Calculated properties

r²SCAN+D3(BJ) predicts that S in P21/c (at 2 GPa) has a cell parameter a of 9.391 Å, a c-axis length of 8.894 Å, a density of 2.452 g/cm3, a mean nearest-neighbour (NN) spacing of 2.001 Å, a shortest bond length from S to its first coordination sphere of 1.973 Å and a maximum distance from S to its first-shell neighbors of 2.182 Å. When S (P21/c) is measured, a = 9.68, b = 7.641, c = 9.409 Å (163 K, X-ray structure analysis, on the paper's own axes). When S (monoclinic, P21/c) at ambient pressure is measured, the density is 2 g/cm³ (298 K).
r2SCAN gives IrF4 in Fdd2 (at 2.5 GPa) a cell parameter a of 9.155 Å, a lattice parameter b of 9.708 Å, a c-axis length of 5.440 Å, a density of 7.369 g/cm3, a mean nearest-neighbour (NN) spacing of 1.924 Å and a shortest bond length from Ir to its first coordination sphere of 1.874 Å. In the lab, IrF4 (Fdd2) shows a = 9.25 Å (296 K, X-ray powder diffraction, on the paper's own axes).